Calculations on Cr3NiP4 in Cm, monoclinic with PET-OMat-S (machine-learned potential) yield a shear modulus (Hill average) of 96.20 GPa, a Young's modulus (Hill average) of 235.1 GPa, a highest zone-centre vibration of the computed cell of 429.5 cm⁻¹, an energy relative to the Pm order of 30.45 meV/atom, a Poisson's ratio (Hill average) of 0.222 and a longitudinal speed of sound in a polycrystal of 6.887 km/s.
With r²SCAN-L, we obtain for lanthanum diantimonide in Cmmm, orthorhombic a density of states within about 0.2 eV of the Fermi level of 0.525 states/eV per atom.
With PBEsol, we obtain for Cd6S2SeTe3 in Cm a volume of 29.9 Å³ per atom.
Calculations on Li2HgSiSe4 in C2, monoclinic with SCAN+rVV10 (remark: doubtful: it includes the strain energy of another functional's geometry) yield an energy relative to the I-42m order of 1.501 meV/atom.
With PBEsol, we obtain for CrPtPd6 in P4/mmm, tetragonal a lattice constant a of 5.455 Å, a lattice constant c of 3.867 Å, a density of 12.78 g/cm³ and a mean distance to the nearest neighbour of 2.704 Å.
Calculations on Ti3MoSe6 in R-3 with SevenNet-l3i5 (machine-learned potential) yield an elastic constant C44 of 52.28 GPa, a Poisson's ratio (Hill average) of 0.257, a longitudinal speed of sound in a polycrystal of 4.492 km/s, a transverse speed of sound in a polycrystal of 2.570 km/s and an elastic Debye temperature of 310.9 K.
With PBEsol, we obtain for La4VP2Se in P2/m, monoclinic (remark: not the ground state) a lowest optical phonon at the zone centre (negative if imaginary) of 56.85 cm⁻¹.
When unstrained BaAgBi (P63/mmc) is measured, a = 4.942, c = 9.125 Å (293 K, diffraction). With PBEsol, we obtain for BaAgBi in P6_3/mmc, hexagonal ((11-20)-plane biaxial strain: -1.5%) a lattice constant a of 4.878 Å, a lattice constant c of 8.985 Å, a density of 8.047 g/cm³, a mean distance to the nearest neighbour of 3.068 Å, a shortest distance from Ba to its first shell of neighbours of 3.570 Å and a longest distance from Ba to its first shell of neighbours of 3.639 Å.